First-principles data

| Compound | Symmetry | Case | Theory | Remark | Result | observed |
|---|---|---|---|---|---|---|
| B2 TiZn | Pm-3m | started as Pmma | r2SCAN | - | energy relative to the CsCl type structure -0.83 meV/atom; Poisson's ratio (Hill average) 0.310 | - |
| rhombohedral AlCu$_2$Ru | R$\bar{3}$m, #166 | - | PET-OMat-S (machine-learned potential) | - | energy of formation -0.16 eV per atom | - |
| tetragonal PbSi$_9$ | I$\bar{4}$, #82 | +1.8% shear, axes [110] and [001] | r2SCAN | doubtful | mean electron mass 0.26 electron masses | - |
| monoclinic HfO$_2$ | C2/m, #12 | under biaxial strain of +0.8% in the (100) plane | vdW-DF2 | - | volume 15.4 Å³ per atom | unstrained HfO2 (P21/c): volume 11.53 Å³/atom (diffraction) |
| monoclinic HfSSe | C2/m, #12 | - | PBE+D3(BJ) | - | bulk modulus 37 GPa | - |
| tetragonal SnCSi$_6$ | P$\bar{4}$2m, #111 | - | PBE | - | density 3.270 g/cm³; mean distance to the nearest neighbour 2.175 Å; lattice constant a 5.378 Å; lattice constant c 5.255 Å; mean distance from the C site to its 4 nearest neighbours 2.027 Å | - |
| rhombohedral ZrSc$_2$PbO$_6$ | R32, #155 | - | LDA | - | mean electron mass 0.77 electron masses | - |
| MnFe2Pd3Ni6 | Pm | +1.5% uniaxial strain along [001] | MACE-MPA-0 (machine-learned potential) | - | energy relative to the unstrained cell 1.628 meV/atom; uniaxial stress, positive in tension 2.744 GPa | - |
| rhombohedral Sn$_2$ZnMgO$_6$ | R3, #146 | - | PBE | - | mean electron mass 0.25 electron masses | - |
| trigonal ordered Si$_{0.5}$Ge$_{0.5}$ | P$\bar{3}$m1, #164 | - | GFN1-xTB (tight binding) | - | elastic constant C33 144.1 GPa; elastic constant C44 30.90 GPa; Poisson's ratio (Hill average) 0.289; Vickers hardness (empirical estimate) 5.621 GPa; longitudinal speed of sound in a polycrystal 5.898 km/s; transverse speed of sound in a polycrystal 3.212 km/s | - |
| orthorhombic TaFeS$_4$ | Cmmm, #65 | under biaxial strain of +1% in the (001) plane, other dimensions fixed | PBE | - | density of states within about 0.4 eV of the Fermi level 0.639 states/eV per atom; largest spin moment on one atom 1.481 μB; energy relative to the unstrained cell 1.868 meV/atom; mean in-plane stress, positive in tension 1.638 GPa | - |
| ZnCl2 | - | sheet | PBE+U | without LO-TO splitting | top optical phonon 272 cm⁻¹ | - |